DFT results

Calculations on Cu3BrI2 (Imm2) with GGA-PBE (remark: doubtful) yield a direction-averaged optical dielectric constant of 6.269 and a n∞ (orientational average) of 2.504.
Calculations on NbSe2Br2 (C2/m) with PBE+D3(BJ) (remark: doubtful) yield a direction-averaged optical dielectric constant of 7.398 and a n∞ (orientational average) of 2.720.
Calculations on GaAl3In2N6 (P1, no. 1) with GGA-PBEsol yield a direction-averaged optical dielectric constant of 5.764 and a n∞ (orientational average) of 2.401.
With LDA, we obtain for TiZrBa2O6 (Fm-3m, no. 225) a direction-averaged optical dielectric constant of 5.689, a n∞ (orientational average) of 2.385 and a linear birefringence (e-ray index minus o-ray index) of 0.000.
Calculations on TiSrO3 (R3m, no. 160) with GGA-PBEsol yield a direction-averaged optical dielectric constant of 6.245 and a n∞ (orientational average) of 2.499. In the lab, TiSrO3 (cubic, Pm-3m) shows a refractive index of 2.41 (mean index). In the lab, TiSrO3 (perovskite, Pm-3m) shows an electronic permittivity of 5.2.
With GGA-PBE, we obtain for Ti2SrBaO6 (Amm2, no. 38) a direction-averaged optical dielectric constant of 5.888 and a n∞ (orientational average) of 2.426. Measurements on Ba0.5Sr0.5TiO3 (alloy, Pm-3m) find an electronic permittivity of 5.48 (298 K, square of refractive index, film deposited at 50% OMR, refractive index squared) and a refractive index of 2.45 (film, at 470 nm, 298 K).
Calculations on corundum-type In2O3 (R-3c, no. 167) with GGA-PBEsol (remark: doubtful) yield a direction-averaged optical dielectric constant of 5.104 and a n∞ (orientational average) of 2.259. As measured, In2O3 (Ia-3) has a refractive index of 2.093 (at 589.3 nm, minimum-deviation prism). As measured, In2O3 (bixbyite, Ia-3) has an electronic permittivity of 4.6.
Calculations on ScYF6 (Fm-3m, no. 225) with GGA-PBE yield a direction-averaged optical dielectric constant of 2.081, a n∞ (orientational average) of 1.443 and a linear birefringence (e-ray index minus o-ray index) of 0.000.
With LDA, we obtain for InAlN2 (P3m1) (remark: doubtful) a direction-averaged optical dielectric constant of 6.103 and a n∞ (orientational average) of 2.470.
Calculations on ZrSiO4 (I-4m2, no. 119) with GGA-PBEsol yield a direction-averaged optical dielectric constant of 2.317. Measurements on ZrSiO4 (phase not stated) find an electronic permittivity of 3.8 (from refractive index squared).
With GGA-PBEsol, we obtain for GaAlAs2 (Pmn21) (remark: doubtful) a direction-averaged optical dielectric constant of 11.61 and a n∞ (orientational average) of 3.408.
With r²SCAN, we obtain for wurtzite BP (P63mc) (remark: doubtful) a direction-averaged optical dielectric constant of 8.673 and a n∞ (orientational average) of 2.945. Measurements on BP (F-43m) find a refractive index of 3.34 (at 458 nm, 298 K, Brewster angle). Measurements on BP (zinc-blende, F-43m) find an electronic permittivity of 8.2.
Calculations on YLaCl6 (P-6, no. 174) with GGA-PBEsol yield a direction-averaged optical dielectric constant of 3.969, a n∞ (orientational average) of 1.992 and a linear birefringence (e-ray index minus o-ray index) of 0.090.
Calculations on Ga2AlB3P6 (Cm, no. 8) with GGA-PBE (remark: doubtful) yield a direction-averaged optical dielectric constant of 10.24 and a n∞ (orientational average) of 3.201.
Calculations on Na4Br3F (Pm-3m, no. 221) with GGA-PBE yield a direction-averaged optical dielectric constant of 2.585, a n∞ (orientational average) of 1.608 and a linear birefringence (e-ray index minus o-ray index) of 0.000.
With GGA-PBEsol, we obtain for InLiRb2Cl6 (Fm-3m, no. 225) a direction-averaged optical dielectric constant of 3.076, a n∞ (orientational average) of 1.754 and a linear birefringence (e-ray index minus o-ray index) of 0.000.
With GGA-PBEsol, we obtain for Ca4SeO3 (Pm-3m, no. 221) a direction-averaged optical dielectric constant of 4.625, a n∞ (orientational average) of 2.151 and a linear birefringence (e-ray index minus o-ray index) of 0.000.
With GGA-PBEsol, we obtain for half-Heusler MgLiAs (remark: doubtful) a direction-averaged optical dielectric constant of 7.928 and a n∞ (orientational average) of 2.816.
With GGA-PBE, we obtain for ScInAl2N4 (Pm) a direction-averaged optical dielectric constant of 5.916.
Calculations on RbCsCl2 (P4/mmm, no. 123) with GGA-PBEsol yield a direction-averaged optical dielectric constant of 2.447, a n∞ (orientational average) of 1.564 and a linear birefringence (e-ray index minus o-ray index) of 0.000.
Calculations on Zn2NaKF6 (Fm-3m, no. 225) with GGA-PBE yield a direction-averaged optical dielectric constant of 2.285, a n∞ (orientational average) of 1.512 and a linear birefringence (e-ray index minus o-ray index) of 0.000.
Calculations on InYH6O6 (P-6, no. 174) with GGA-PBEsol yield a direction-averaged optical dielectric constant of 3.539, a n∞ (orientational average) of 1.881 and a linear birefringence (e-ray index minus o-ray index) of 0.126.
With GGA-PBE, we obtain for Al2BiScO6 (R3, no. 146) a direction-averaged optical dielectric constant of 5.241, a n∞ (orientational average) of 2.289 and a linear birefringence (e-ray index minus o-ray index) of -0.024.
Calculations on GeSn2SiO8 (Imm2, no. 44) with GGA-PBE yield a direction-averaged optical dielectric constant of 4.402 and a n∞ (orientational average) of 2.098.
With GGA-PBE, we obtain for Hf2ZrTiO8 (I-4) a direction-averaged optical dielectric constant of 5.521, a n∞ (orientational average) of 2.350 and a linear birefringence (e-ray index minus o-ray index) of -0.140.
Calculations on Cu2IBr (P-4m2, no. 115) with GGA-PBEsol (remark: doubtful: differences from other cells or methods may come from unequal k-meshes, smearings or other settings) yield a direction-averaged optical dielectric constant of 7.449 and a n∞ (orientational average) of 2.729.
With GGA-PBEsol, we obtain for SrC2N2S2 (C2/c) a direction-averaged optical dielectric constant of 3.580 and a n∞ (orientational average) of 1.892.
Calculations on Al2PAs (R3m, no. 160) with AM05 yield a direction-averaged optical dielectric constant of 8.786, a n∞ (orientational average) of 2.964 and a linear birefringence (e-ray index minus o-ray index) of -0.002.
With GGA-PBE, we obtain for Mg3BeO4 (Cm) a direction-averaged optical dielectric constant of 3.053 and a n∞ (orientational average) of 1.747.
Calculations on TiHf3O8 (C222, no. 21) with GGA-PBEsol yield a direction-averaged optical dielectric constant of 4.693 and a n∞ (orientational average) of 2.166.
Calculations on Ca2AsCl (P3m1, no. 156) with GGA-PBEsol yield a direction-averaged optical dielectric constant of 5.177 and a n∞ (orientational average) of 2.275.
Calculations on ilmenite-type ZnTiO3 (R-3) with GGA-PBEsol yield a direction-averaged optical dielectric constant of 5.900, a n∞ (orientational average) of 2.429 and a linear birefringence (e-ray index minus o-ray index) of -0.240.